With DFT (r2SCAN), we obtain for alpha-titanium(II) oxide a density of states N(E) averaged over approximately EF ± 0.2 eV of 0.347 states/eV per atom.
With DFT (PBEsol), we obtain for neutral lithium at an interstitial site in Ge₃Si in R3̄m, #166 (supercell of 32 atoms, under germanium-rich conditions) a ΔEf of 0.16 eV.
Calculations on TiSi3O8 in P-4 with SevenNet-0 (machine-learned potential) yield a ΔE_mix vs. I4̄2d SiO₂ and I4̄2d TiO₂ of 6.756 meV per atom.
With DFT (PBEsol), we obtain for a (100)-oriented surface of AgCuIn₄ in I422, #97 (6.8 Å thick layer) a workfunction of 4.20 eV.
With DFT (r2SCAN), we obtain for a neutral Co vacancy in Co3NiSi8 in Pm-3m (24-atom cell, from the pure elements) a ΔEf of 2.84 eV.
With DFT (PBEsol), we obtain for Ba₅Ta₂Nb₂O₁₅ in P3̄m1, #164 a CBM effective mass of 0.83 m_0.
With PW91, we obtain for neutral lithium at an interstitial site in c-elemental silicon (32-atom supercell, elemental reference states) (remark: doubtful: it includes the strain energy of another functional's geometry) a ΔEf of 0.47 eV.
With LAK, we obtain for silicon substituting for germanium in LaAl₂Ge₂ in P3̄m1, #164 (site fraction 1/12) a density of states N(E) averaged over approximately EF ± 0.4 eV of 0.339 states/eV per atom.
With MACE-MPA-0 (machine-learned potential), we obtain for the (110) surface of Heusler MnNi2Sb in Fm-3m (8.4 Å film) a surface energy of 0.86 J/m².
Calculations on a sheet of AsSbSTe2 in R3m (2 layers) with PBE+D3 yield a calculated lowest direct bandgap of 0.694 eV.
Calculations on KCaCO₃F in P6̄m2, #187 with DFT (PBEsol) yield a unit-cell parameter a of 5.067 Å, a lattice parameter c of 4.432 Å, a ρ_calc of 2.665 g/cc, a nearest-neighbor distance averaged over all atoms of 1.764 Å and a shortest interatomic distance d_min of 1.290 Å. Experiment gives it a = 5.097, c = 4.455 Å.
With DFT (PBE), we obtain for neutral zirconium on the titanium site (site 2 of 3) in ZrTi₃Si₄ in Pm, #6 (32-atom supercell, elemental reference states) a ΔEf of -0.09 eV.
Calculations on a (010)-oriented surface of BaGa₂As₂ in P2₁/c, #14 (10.1 Å thick layer) with DFT (PBE) yield a surface energy of 0.74 J/m².
With LAK, we obtain for a (110)-oriented surface of aluminium nitride in Fm3̄m, #225 (4.3 Å thick layer) an EA of 4.38 eV. In the lab, AlN (phase not stated) shows an electron affinity of 1.9 eV (clean surface, approximate).
Calculations on a (001)-oriented surface of KVSe₂ in C2/c, #15 (7.8 Å thick layer) with optB88-vdW yield a surface energy of 0.78 J/m².
With DFT (PBEsol), we obtain for a (010)-oriented surface of ZrTaN₂ in C2/m, #12 (6.1 Å thick layer) a workfunction of 3.81 eV.